Calculated properties

| formula | symmetry | system | measured | theory | remark | result |
|---|---|---|---|---|---|---|
| C1 Ge1 Sn2 | P4̄m2, No. 115 | - | - | vdW-DF2 | - | heat of formation 0.6 eV per atom |
| Co2 Rh1 | I4/mcm, No. 140 | - | - | WC | - | magnetization M 1.3 μB per atom |
| Al1 As2 In2 Sb1 | Imm2, No. 44 | +2.4% axial strain in the [001] direction | - | HSE06 | - | calculated Eg (direct) 0.563 eV |
| InGaN2 | R-3m | at 16 GPa | - | GFN1-xTB (tight binding) | without LO-TO splitting | highest phonon wavenumber at q = 0 (without LO–TO splitting) 418 cm-1 |
| HgZn2SeTe2 | P3m1 | +3% biaxial strain in the (10-10) plane | - | Stillinger-Weber (force field) | - | E_strain 13.04 meV/atom; average in-plane normal stress (+ tensile, − compressive) 2.474 GPa |
| C3 Ge1 Si2 | Cm, No. 8 | - | - | optB88-vdW | - | D(E) averaged from about 0.4 eV below to about 0.4 eV above EF 0.192 states/eV per atom |
| Ga2AlSb3 | Imm2 | at 1.5 GPa | - | PET-MAD-S 1.6+D3(BJ) (machine-learned potential) | without LO-TO splitting | highest phonon wavenumber at q = 0 (without LO–TO splitting) 332 cm-1 |
| ordered GaTe₀.₅Se₀.₅ | - | two-dimensional crystal | - | r2SCAN+D3(BJ) | - | calculated band gap 2.1 eV |
| Sn5Si3 | P3m1 | - | - | GFN1-xTB (tight binding) | without LO-TO splitting | highest phonon wavenumber at q = 0 (without LO–TO splitting) 434 cm-1 |
| InGaSe3 | R3c | - | - | PBE | - | heat of formation -0.4 eV per atom |
| fluorite cadmium(II) fluoride | - | lattice parameters set to CaF₂ values | unstrained CdF2 (Fm-3m): highest zone-centre phonon 315 cm⁻¹ (300 K, Raman scattering) | r²SCAN | without LO-TO splitting | highest phonon wavenumber at q = 0 (without LO–TO splitting) 297 cm-1 |
| C2 Si1 W1 | P3m1, No. 156 | - | - | r²SCAN | - | D(E) averaged from about 0.2 eV below to about 0.2 eV above EF 0.348 states/eV per atom |
| calcite calcium carbonate | - | under +1.5% shear between [11̄00] and [0001] | - | r²SCAN | doubtful | average electron effective mass 1.80 m_0 |
| F5 Fe3 O1 | C2/m, No. 12 | - | - | PBE+U | - | cell parameter a 9.285 Å; b lattice parameter 6.848 Å; lattice parameter c 7.400 Å; conventional unit cell angle β 110.3 ° |
| Hg2 Pb1 Te4 Zn1 | Pmm2, No. 25 | - | - | optB88-vdW | doubtful: the gap is so narrow that the bands may be crossed or inverted | calculated Eg (direct) 0.561 eV |
| SrAg2Si2 | I4/mmm | -1% biaxial strain in the (001) plane | unstrained SrAg2Si2 (I4/mmm): a = 4.38, c = 10.48 Å; unstrained SrAg2Si2 (ThCr2Si2 type, I4/mmm): density 5.94 g/cm³ (X-ray density, X-ray diffraction) | PBEsol | - | cell parameter a 4.297 Å; lattice parameter c 10.46 Å; ρ_calc 6.182 g/cm³; nearest-neighbor distance averaged over all atoms 2.621 Å; shortest bond length from Sr to its first coordination sphere 3.255 Å; longest Sr bond length in the first coordination shell 3.385 Å |